WPdSi (space group Pnma, No. 62), under biaxial strain of +1% in the (001) plane
functional: DFT-PBE
largest W–ligand distance in the first coordination shell: 3.274 Å
lattice strain perpendicular to the (001) planes: -0.979 %

Hf$_2$CrN$_3$ (space group I4/mmm, No. 139)
functional: PET-OMat-S (machine-learned potential)
formation energy from the elements: -1.37 eV/atom

AgInPCl (space group P3m1, No. 156)
functional: revPBE
hole eff. mass (directional harmonic avg.): 0.204 mₑ

PtTe (space group R-3m), +1% biaxial strain in the (0001) plane
functional: DFT (LDA)
volume: 22.4 Å^3/atom
observed: unstrained PtTe (R-3m): volume 22.65 Å³/atom (diffraction)

SnGeO$_4$ (space group I-4m2, No. 119), +2.4% [001] uniaxial strain, lateral dimensions fixed
functional: DFT-r2SCAN
min. optical phonon freq. at Γ (imag. as negative): 149.0 cm⁻¹

Si3CSn2 (space group P3m1)
functional: DFT-PBE
formation energy from the elements: 0.68 eV/atom

Cu$_4$SnSiO$_8$ (space group P2/m, No. 10), under biaxial strain of -1.5% in the (001) plane
functional: DFT-PBE
total energy per atom referenced to zero strain: 3.813 meV per atom
mean biaxial stress (tension positive): -3.675 GPa

KV4Ni3O12 (space group R-3)
functional: PBE+U
lattice parameter a: 10.45 Å
unit-cell parameter c: 6.523 Å

ReSeTe (space group P6$_3$mc, No. 186), lattice fixed to that of WSeTe
functional: PBE+D3(BJ)
avg. NN distance r$_{NN}$: 2.585 Å
average of the 6 shortest interatomic distances from the Re site: 2.623 Å

FeTiSbO6 (space group P42nm)
functional: PBE+U
lattice parameter a: 4.690 Å
unit-cell parameter c: 9.199 Å

BaAl2TiO6 (space group P21/m)
functional: HSE03
calculated bandgap energy: 2.84 eV

MnAu$_2$ (space group I4/mmm, No. 139)
functional: vdW-DF-cx
magnetic moment: 1.34 μB/atom
observed: saturation moment per atom 1.13 μB (tetragonal, in a saturating field, field-induced ferromagnetic state, fields up to 300 kOe, pulsed-field magnetization)

Al$_3$P$_2$As (space group Imm2, No. 44)
functional: DFT-PBE
remark: doubtful
m$_e$*: 0.33 mₑ

LaRu2Ge2 (space group I4/mmm), on the lattice of HoRu2Ge2
functional: DFT-r2SCAN
D(E) averaged from about 0.2 eV below to about 0.2 eV above E$_F$: 0.397 states/eV per atom

B$_4$N$_3$P (space group Cm, No. 8), +3.6% [010]/[100] shear strain
functional: PBE0@PBE
calculated bandgap energy: 2.96 eV

InAl5P6 (space group P31m)
functional: PBEsol+D3
volume: 21.2 Å^3/atom